Simulation summary

We ran DFT (r2SCAN) on the yttrium scandium indium nitride YSc2InN4 (Pmm2, orthorhombic) (+2% (001) biaxial strain, out-of-plane dimension fixed) and found that its avg. NN distance rNN is 2.308 Å, its shortest In–X distance (X in the first shell) is 2.369 Å and its distance from In to its farthest first-shell neighbor is 2.436 Å.

We ran RPBE on the vanadium molybdenum nitride VMoN2 (P4/mmm, tetragonal) and found that its calculated bandgap is 0.0 eV.

We ran DFT-PBE on ordered Hf0.25Zr0.25Ti0.5O2 (Pmmm, orthorhombic) (remark: doubtful) and found that its effective mass of electrons is 1.03 m_0.

We ran PBE+U on HfZr3O8 (Cm) and found that its effective mass of electrons is 2.43 m_0.

As measured, NaV2O5 (Pmmn) has a volume of 12.12 Å³/atom (diffraction). We ran MACE-MPA-0 (machine-learned potential) on the sodium vanadium oxide NaV2O5 (Cmcm, orthorhombic) and found that its volume per atom is 15 A^3/atom.

When K6ZnTe4 (P63mc) is calculated with RPBE+D3(BJ), the effective mass of electrons is 0.29 m_0.

We ran PET-OMat-S (machine-learned potential) on Ga6AlAs6Sb (Cm, monoclinic) and found that its Debye temperature from elastic wave velocities is 309.7 K.

Measurements on Te (P3121) find a volume of 33.77 Å³/atom (diffraction). When trigonal Te (P3121) is calculated with PBE+D3(BJ), the volume per atom is 32 A^3/atom.

When BaSrCaMgSi2O8 (P3m1, trigonal) (+1.5% axial strain in the [0001] direction) is calculated with PBE0@PBE, the calculated bandgap is 7.1 eV.

We ran DFT (LDA) on ScTaP2Cl2 (P-6m2, hexagonal) and found that its volume per atom is 18 A^3/atom.

When SnSSe (P21/m, monoclinic) (+1.6% (100) biaxial strain) is calculated with rVV10, the E(ε) − E(0) is 4.191 meV atom⁻¹ and the average in-plane normal stress (+ tensile, − compressive) is 1.619 GPa.

When CuInSTe (I212121, orthorhombic) is calculated with PET-OMat-S (machine-learned potential), the volume per atom is 26 A^3/atom.

We ran DFT-PBEsol on a nanosheet of Sc2PCl2I (strained +1.5% along both in-plane axes) and found that its E(ε) − E(0) is 1.688 meV atom⁻¹ and its average in-plane stress (tensile positive) is 1.125 N/m.

We ran rSCAN on the iron nickel arsenide Fe3NiAs4 (Pm, monoclinic) (remark: doubtful) and found that its density of states N(E) averaged over approximately EF ± 0.2 eV is 0.383 states/eV per atom.

When Be4I5Br3 (P1) (-0.5% biaxial strain in the (001) plane) is calculated with DFT (LDA), the reciprocal of the direction-averaged inverse hole effective mass is 2.979 m_0.

When ordered Ga0.6In0.4P0.2As0.8 (R3m, rhombohedral) is calculated with DFT-PBE, the ΔEf is -0.3 eV atom⁻¹.

We ran DFT-PBEsol on the niobium tungsten titanium oxide NbWTi2O8 (Pm, monoclinic) and found that its unit-cell parameter a is 4.757 Å, its b-axis length is 2.891 Å, its lattice parameter c is 9.500 Å, its crystallographic density Dx is 6.361 g/cm³, its avg. NN distance rNN is 1.953 Å and its β (conventional cell) is 90.26 deg.

When Pb2SO5 (C2/m) (-3% uniaxial strain along [010]) is calculated with DFT-PBE, the effective mass of electrons is 0.57 m_0.

When a sheet of MoS2 is calculated with DFT (LDA), the ionisation energy is 6.2 eV.

Experimentally, PVO4 (Cmcm) has an ordered moment of 0.8 μB (for V, at 2 K, by neutron diffraction, on a powder). We ran DFT (r2SCAN) on PVO4 (Cmmm) (on the lattice of PNbO4) and found that its density of states N(E) averaged over approximately EF ± 0.2 eV is 0.173 states/eV per atom, its spin polarisation near the Fermi level is 73.61 % and its largest local spin magnetic moment μ_spin is 1.506 μB.

We ran r2SCAN+rVV10 on AlB2Sb3 (Cmcm) (remark: doubtful) and found that its density of states N(E) averaged over approximately EF ± 0.4 eV is 0.263 states/eV per atom.

When Ga2BAs3 (P3m1, trigonal) is calculated with hybrid DFT (HSE06), the calculated bandgap is 0.8 eV.

We ran DFT-PBE on lutetium orthoaluminate (C2/m, monoclinic) (under an applied pressure of 4 GPa) and found that its calculated bandgap is 4.2 eV.

When VPtPd2Si4 (Pm) is calculated with PET-OMat-S (machine-learned potential) (remark: without LO-TO splitting), the highest-frequency Γ mode without LO–TO splitting is 387 cm^-1.

When GaGeTaO6 (P42nm) (at 7.5 GPa) is calculated with HSE06@PBE, the calculated bandgap is 4.1 eV.

When CuGaSTe (I212121, orthorhombic) (-0.8% (010) biaxial strain) is calculated with DFT-PBE (remark: doubtful: the gap is so narrow that the bands may be inverted), the reciprocal of the direction-averaged inverse hole effective mass is 0.109 m_0.

We ran DFT-PBE on AlSbP2Br2 (P2/m, monoclinic) and found that its density of states N(E) averaged over approximately EF ± 0.2 eV is 0.249 states/eV per atom.

We ran DFT (LDA) on a nanosheet of SnPbSSe (strained +0.75% along both in-plane axes) and found that its reciprocal of the direction-averaged inverse hole effective mass is 0.176 m_0, its E(ε) − E(0) is 1.123 meV atom⁻¹ and its average in-plane stress (tensile positive) is 0.648 N/m.

We ran DFT-PBE on the lanthanum ruthenium indium silicide La2Ru6InSi3 (Pmm2, orthorhombic) and found that its density of states N(E) averaged over approximately EF ± 0.4 eV is 0.809 states/eV per atom.

When ordered Hf0.5Zr0.5O2 (Cmmm, orthorhombic) (+1% (001) biaxial strain) is calculated with GW (G0W0@PBE), the calculated bandgap is 5.1 eV.

In the lab, TlScS2 (P63/mmc) shows a = 3.761, c = 14.942 Å (powder). When TlScS2 (P63/mmc) is calculated with DFT-PBEsol, the crystallographic density Dx is 5.870 g/cm³, the avg. NN distance rNN is 2.714 Å, the unit-cell parameter a is 3.728 Å, the lattice parameter c is 14.73 Å and the ⟨d⟩ from the Sc site to its 6 NNs is 2.576 Å.

When the silver copper iodide AgCuI2 (P3m1, trigonal) is calculated with PBE+SOC, the volume per atom is 32 A^3/atom.